gaseous BH2(NMe3), name: dihydrido(trimethylamine)boron by ωB97X-D3(BJ) → ZPE correction 3.930 eV
Si–Cl bond scission in SiCl3-Cl by F⁻(aq), with 3 extra explicit water molecules and 1 M etchant, via an associative route by PBE0-D3(BJ)/SMD//B3LYP-D4 (remark: this method missed its lab check; rough, as its top isn't a saddle) → activation free energy at 25 °C (largest rise from the reactants or any earlier minimum) 46.3 kJ/mol, log10(k_Eyring/s⁻¹) per bond at 25 °C with 1 mol/L etchant 4.7
isolated neutral Rb–I diatomic system, state: lowest found, energy reference: free atoms by scalar-relativistic r2SCAN (remark: not checked against measurements) → interatomic potential energy U(r) at r = 2.2 Å 2.066 eV, interatomic potential energy U(r) at r = 2.4 Å -0.828 eV, interatomic potential energy U(r) at r = 2.6 Å -2.392 eV
layered hexagonal (held flat) AlN with Sc on 50% of the cation sites, stress-free, one quasi-random Al24Sc24N48 cell by HSE06 on r2SCAN+rVV10 geometries (remark: this method missed its lab check) → theoretical E_gap (counting any defect levels) 2.2 eV
amorphous In-Ga-Zn oxide (In:Ga:Zn = 2:1:3), In atom (bonded to 5 O; 2.99 Å from the defect) at an O vacancy (charge +2; the missing O was bonded to 2 In and 2 Zn; nearest metals Zn at 2.5 Å, Zn at 2.5 Å, In at 2.5 Å, In at 3.0 Å and Zn at 3.1 Å) by r2SCAN meta-GGA (remark: not checked against measurements; a learned potential made the glass; without the cell's charged background, about 0.2 eV higher per unit of positive charge; with the core hole its sign may differ) → initial-state In 1s core-level binding energy shift relative to the In average in the defect-free film 0.17 eV, ΔE_B(In 1s, initial state) with respect to the same site in the defect-free cell 0.24 eV
interstitial O at the asymmetric 35.4° grain boundary (1 -4 1)/(-11 -4 5) (Σ27) in bcc W, site ranked 29 of 88 from the most stable by a learned potential, 0.78 solute atoms per nm² by r2SCAN meta-GGA (remark: the solute changed the boundary's structure) → closest O-W approach 2.08 Å, net Bader charge of the O solute atom -1.31 e, Voronoi atomic volume at the oxygen solute 11.3 Å^3
(110) MgO/BeO superlattice in the rock-salt structure, cation planes per layer: 2 and 1 alternating, stress: 0, space group: P21/m, axes: pseudocubic, a ≤ b by DFT (PBEsol) (remark: the same calculation in r2SCAN+rVV10 missed its lab check) → soft-mode wavenumber along a 390 1/cm, soft TO mode frequency for E ∥ b 390 1/cm, frequency of the c-polarised soft phonon 295 1/cm, fractional soft-mode contribution to ε_ion along a 0.32, relative weight of the soft mode in the phonon part of the permittivity (E ∥ b) 0.32, soft-mode share of the c-axis lattice permittivity 0.22
unpassivated, adsorbate-free Si(001) surface, 2×1, reaction P (adatom) + Si (top layer) → P (top layer) + Si (adatom) (an adatom's exchange into the top layer), slab model with a 2.36 nm² lateral cell by RPBE//r2SCAN+rVV10 (remark: not checked against measurements; a bare dimer is flat rather than buckled in some state; a lower path may exist; a structure isn't fully relaxed; its electronic state is in doubt; the path was followed in a higher electronic state) → activation barrier 1.82 eV, reverse activation energy 1.28 eV
scandium monogermanide (Cmcm), relaxed using the r2SCAN functional, c the shortest axis and b the longest by LAK + Boltzmann transport with a constant mean free path (remark: not checked against measurements) → transverse ordinary magnetoresistance Δρ/ρ_0 (three-axis mean, B × mean free path = 100 T·nm) 0.54 %, transverse ordinary magnetoresistance Δρ/ρ_0 (three-axis mean, B × mean free path = 1000 T·nm) 26 %, longitudinal orbital MR ratio [ρ(B) − ρ(0)]/ρ(0) at Bℓ = 100 T nm, three-axis mean 0.31 %, longitudinal orbital MR ratio [ρ(B) − ρ(0)]/ρ(0) at Bℓ = 1000 T nm, three-axis mean 14 %
V_O in a-In-Ga-Zn-O (In:Ga:Zn = 2:1:1), independent structural model 7 with 171 atoms by r2SCAN + transition-state theory (remark: a learned potential made the glass; not checked against measurements; corrected for the glass's own relaxation) → activation energy of the defect diffusion coefficient, charge +2, 100–400 °C 1.32 eV, log10 D_0 (cm²/s), q = +2, 100–400 °C -1.0
Ti2PbC MAX phase by r2SCAN meta-GGA → a 3.215 Å, c-axis lattice parameter 13.918 Å [experiment: a = 3.2 Å (powder)]
gallium aluminum nitride (GaAl7N8) (Cm), point defect Ta_{Ga}, ordered alloy by r2SCAN meta-GGA (remark: the spin is unsure) → μ_Ta in the PAW sphere at defect charge state q = -1 1.24 Bohr magnetons
bare monoclinic ZrO2(-111), etch step CH3F(g) → CH3 (on 1 O) + F (on 1 Zr) (CH3F breaking its C-F bond), 1.33 nm² cell by ωB97M-V//r2SCAN+rVV10 (remark: not checked against measurements) → adsorption energy of the unreacted molecule (negative = exothermic) -0.76 eV, ΔE from the separated reactants to the product -2.01 eV
MeSH adsorbed on Mo(110), with half a layer of O in threefold hollows (2×1), molecular adsorbate, areal density 0.89 nm⁻² by r2SCAN+rVV10 (remark: at best metastable, as a reacted form is lower in r2SCAN+rVV10) → surface distortion energy 0.15 eV, molecular deformation energy on adsorption 0.01 eV, interaction energy of the deformed adsorbate and surface -1.33 eV, nonlocal dispersion contribution to the adsorption energy -0.34 eV, ΔZPE of adsorption 0.06 eV, highest harmonic ν̃ of the adsorbate 3159 1/cm
atomic Cl coadsorbed with 11.8 preadsorbed O atoms per nm² on Ru(0001), slab area 1.02 × 10⁻¹⁴ cm² per cell by optB88-vdW//rev-vdW-DF2 (remark: the same calculation in rev-vdW-DF2 missed its lab check on clean surfaces) → adsorption energy E_ads (negative = bound) -2.85 eV, change in adsorption energy relative to the clean surface (positive = weaker binding) 1.09 eV
single K atom on free-standing graphene with an O-doped divacancy (4 rim C atoms replaced by O), at the top of the penetration barrier by r2SCAN+rVV10 → deformation energy of the sheet 2.40 eV
amorphous In-Ga-Zn oxide (In:Ga:Zn = 1:2:1), O atom (bonded to 2 Ga and 1 Zn; 3.73 Å from the defect) at an O vacancy (charge +2; the missing O was bonded to 2 Ga and 1 Zn; nearest metals Zn at 2.2 Å, Ga at 2.3 Å, Ga at 2.6 Å, Zn at 3.3 Å and Zn at 3.5 Å) by r2SCAN meta-GGA (remark: not checked against measurements; a learned potential made the glass; without the cell's charged background, about 0.2 eV higher per unit of positive charge; with the core hole its sign may differ) → initial-state O 1s core-level binding energy shift relative to the O average in the defect-free film 0.17 eV, ΔE_B(O 1s, initial state) with respect to the same site in the defect-free cell -0.01 eV
amorphous SiO2 with 4.1 OH per nm², band of the Si-O stretch of OH bonded to Si (mixed with the bend of OH bonded to Si; motion of the slab's own bonds; the higher in wavenumber of 2 such; one mode per cell) at the reacting site after the step O-H* + O-HfCl3* → (O)2HfCl2* + HCl (earlier: HfCl4 binds at O-H and loses Cl as HCl), 1.5 nm² cell by rev-vdW-DF2 (remark: one small patch, and a learned potential made the glass; the product may have lower forms) → average length of the stretching bonds 1.617 Å
12.5% Ce-substituted polar orthorhombic ZrO2 (Pca21) with layer-by-layer dopant filling of adjacent cation planes normal to b, Zr28Ce4O64 cell at its equilibrium lattice parameters by DFT-LDA → one third of the trace of the static dielectric tensor at fixed strain 28.8, ε_aa(0) at fixed strain, a being the long axis 23.2, static dielectric constant along b at fixed strain 29.1, static k value along the polar c axis at fixed strain 34.1
Si–O bond cleavage in Si(OSiH3)F2-OSiH3 (a cluster model of SiO2) by H3PO4 in aqueous solution, with 3 extra explicit water molecules and 1 M etchant, via an associative route by r2SCAN-D4/SMD//B3LYP-D4 (remark: this method missed its lab check) → activation free energy at 25 °C (largest rise from the reactants or any earlier minimum) 54.8 kJ/mol, log10(k_Eyring/s⁻¹) per bond at 25 °C with 1 mol/L etchant 3.2
lanthanum cobalt germanide (LaCoGe3) (I4mm), DFT-r2SCAN optimised crystal structure by r2SCAN+SOC + Boltzmann transport with a constant mean free path (remark: not checked against measurements) → transverse ordinary magnetoresistance Δρ/ρ_0 (three-axis mean, B × mean free path = 100 T·nm) 0.78 %, transverse ordinary magnetoresistance Δρ/ρ_0 (three-axis mean, B × mean free path = 1000 T·nm) 30 %, longitudinal orbital MR ratio [ρ(B) − ρ(0)]/ρ(0) at Bℓ = 100 T nm, three-axis mean 0.31 %, longitudinal orbital MR ratio [ρ(B) − ρ(0)]/ρ(0) at Bℓ = 1000 T nm, three-axis mean 9.9 %
GaN (hexagonal, P63mc) with 6.25% Si occupancy on the N site (2.7×10²¹ cm⁻³), neutral dopants in a periodic supercell, undoped r2SCAN lattice parameters, without SOC by HSE06 on r2SCAN geometries (remark: not checked against measurements; the valence band edge is ill-defined) → theoretical mean energy of the second-lowest majority-spin impurity band in the gap (above the valence band edge) 0.82 eV, theoretical bottom of the second-lowest majority-spin impurity band in the gap (above the valence band edge) 0.54 eV, theoretical top of the second-lowest majority-spin impurity band in the gap (above the valence band edge) 1.88 eV, filling of the second-lowest majority-spin impurity band in the gap 94 %, share on Si of the second-lowest majority-spin impurity band in the gap 25 %, weight of the second-lowest majority-spin in-gap impurity band on the atoms neighboring Si 29 %
reaction Rh(EtCp)(CO)2(g) → Rh(s) + 23/4 C(s) + CO2(g) + 9/4 CH4(g) by RPBE//rev-vdW-DF2 (remark: this method missed its lab check, putting depositions too far uphill) → reaction energy from total electronic energies -2.69 eV, Δ_rG at 200 °C, p_i = 1 bar for every gas -3.86 eV, Δ_rG at 300 °C, p_i = 1 bar for every gas -4.08 eV, Δ_rG at 400 °C, p_i = 1 bar for every gas -4.28 eV
the aqueous oxidation of the Si-H bond of Si(GeH3)(SiH3)2-H (a cluster model of SiGe) by H2O2, 3 further explicit waters, etchant at 1 mol/L, one-step oxidation by B3LYP-D4/C-PCM (remark: this method missed its lab check; B3LYP-D4 and ωB97M-V disagree, so the saddle may be misplaced) → ΔG at 25 °C from the lower to the upper of the two points defining the ωB97M-V barrier 134.5 kJ/mol